Task: estimate the DFT-r2SCAN result for YScFe2Si2 (P4/nmm).
Answer: V/N 17.1 Å3/atom

Q: What does DFT-r2SCAN give for Na<sub>3</sub>BiO<sub>4</sub>(10-1) surface (P2/c)?
A: The surface energy per unit area is 0.61 J m-2.

Task: estimate the r2SCAN+U+rVV10 result for the (100) surface of PbMnGeO4 (Pnma).
Answer: surface energy per unit area 0.42 J m-2

Task: estimate the r2SCAN+rVV10 result for Cs<sub>2</sub>TlGaO<sub>4</sub> (I-4).
Answer: net spin moment 0.00 μ_B/atom

Q: What does r2SCAN+rVV10 give for AuTaWTe<sub>5</sub> (P-1)?
A: The V/N is 26.1 Å3/atom.

Q: What does r2SCAN+U give for Ti<sub>2</sub>Si<sub>2</sub>O<sub>7</sub> (C2/c)?
A: The density ρ is 3.60 g/cm^3 and the energy above the convex hull of competing phases is 2 meV/atom.

Task: estimate the DFT-r2SCAN result for PdTi<sub>2</sub>O<sub>6</sub>(010) surface (Cmmm).
Answer: work function 7.12 eV

Q: What does r2SCAN+rVV10 give for BaIn<sub>2</sub>Ge<sub>2</sub>As<sub>2</sub> (R-3m)?
A: The shear modulus μ is 35 GPa and the elastic modulus is 87 GPa.

Task: estimate the DFT-r2SCAN result for Ti<sub>15</sub>CrCu<sub>8</sub>O<sub>4</sub> (R-3m).
Answer: maximum local magnetic moment 2.63 Bohr magnetons, magnetization 0.22 T, magnitude of the spin polarization at the Fermi level 14 % and ferromagnetic stabilization energy relative to the lowest competing magnetic order 104 meV per magnetic atom

Task: estimate the r2SCAN+U result for CrGe<sub>2</sub>O<sub>6</sub> (Fdd2).
Answer: V/N 9.4 Å3/atom

Task: estimate the HSE06 with spin-orbit coupling result for BiInTe (P-3m1).
Answer: SOC-induced band gap narrowing (HSE06) 0.00 eV and HSE06 band gap without SOC 0.00 eV

Task: estimate the r2SCAN+U result for LiMg<sub>8</sub>Mn<sub>2</sub>ScV<sub>3</sub>O<sub>15</sub> (P1).
Answer: V/N 9.7 Å3/atom

Q: What does DFT-r2SCAN give for Ti<sub>2</sub>Mo (I4/mmm)?
A: The V/N is 16.5 Å3/atom.

Task: estimate the DFT-r2SCAN result for AlV<sub>14</sub>N<sub>15</sub> (R3m).
Answer: enthalpy of formation -1.35 eV per atom

Q: What does r2SCAN+rVV10 give for K2P7I11 (P1)?
A: The density ρ is 3.59 g/cm^3, the energy above the convex hull of competing phases is 60 meV/atom and the cohesive energy is 2.46 eV per atom.

Q: What does DFT-r2SCAN give for Mn2PtN (P63/mmc)?
A: The net spin moment is 0.00 μ_B/atom.

Q: What does DFT-PBEsol give for CaMgCo2N2 (P-4m2)?
A: The shear modulus μ is 64 GPa and the elastic modulus is 165 GPa.

Task: estimate the DFT-r2SCAN result for MgTa2N4 (Pnma).
Answer: net spin moment 0.00 μ_B/atom

Q: What does r2SCANh give for TeO<sub>3</sub> (C2/c)?
A: The calculated lowest direct bandgap is 2.98 eV, the density ρ is 5.35 g/cm^3 and the energy above the convex hull of competing phases is 276 meV/atom.
As measured, TeO3 (α) has a density of 5.07 g/cm³.

Task: estimate the r2SCAN+rVV10 result for HgGaTe2Cl (Cm).
Answer: enthalpy of formation -0.54 eV per atom

Q: What does DFT-r2SCAN give for Mg5Sn3Ge2P10 (I-4)?
A: The enthalpy of formation is -0.41 eV per atom.

Task: estimate the DFT-r2SCAN result for InAl(BO<sub>3</sub>)<sub>2</sub> (R-3).
Answer: enthalpy of formation -2.63 eV per atom

Q: What does DFT-r2SCAN give for BaPt5In2 (Cmc21)?
A: The density ρ is 13.44 g/cm^3, the energy above the convex hull of competing phases is 73 meV/atom, the cohesive energy is 5.02 eV per atom and the electronic density of states at the Fermi level N(E<sub>F</sub>) is 0.45 per eV per atom.

Task: estimate the r2SCAN with spin-orbit coupling in second variation result for Co3Ga (P4/mmm).
Answer: orbital moment m<sub>L</sub> of the most magnetic atom calculated with r²SCAN 0.064 Bohr magnetons

Task: estimate the DFT-r2SCAN result for FeO2 (C2/m).
Answer: V/N 11.1 Å3/atom
In the lab, FeO2 (P1) shows a volume of 14.21 Å³/atom (diffraction).

Task: estimate the DFT-r2SCAN result for Cu<sub>5</sub>C<sub>2</sub>S (I4/mmm).
Answer: enthalpy of formation 0.36 eV per atom

Task: estimate the r2SCAN+rVV10 result for BiGeSe<sub>4</sub> (P2/c).
Answer: enthalpy of formation -0.30 eV per atom

Task: estimate the DFT-r2SCAN result for the (111) surface of K5Ag8TbF32 (P422) (remark: may be polar).
Answer: surface energy per unit area 0.38 J m-2

Q: What does r2SCAN+rVV10 give for SrGe4 (R-3m)?
A: The net spin moment is 0.00 μ_B/atom.

Q: What does DFT-r2SCAN give for VCo (Pm-3m)?
A: The maximum local magnetic moment is 1.56 Bohr magnetons, the magnetization is 0.95 T, the magnitude of the spin polarization at the Fermi level is 63 % and the ferromagnetic stabilization energy relative to the lowest competing magnetic order is 77 meV per magnetic atom.

Q: What does r2SCAN+U give for BaFe<sub>2</sub>TiO<sub>6</sub> (C2/m)?
A: The density ρ is 5.05 g/cm^3 and the energy above the convex hull of competing phases is 52 meV/atom.

Q: What does DFT-r2SCAN give for the (010) surface of Bi2Tc2O7 (Ima2)?
A: The surface energy per unit area is 1.25 J m-2.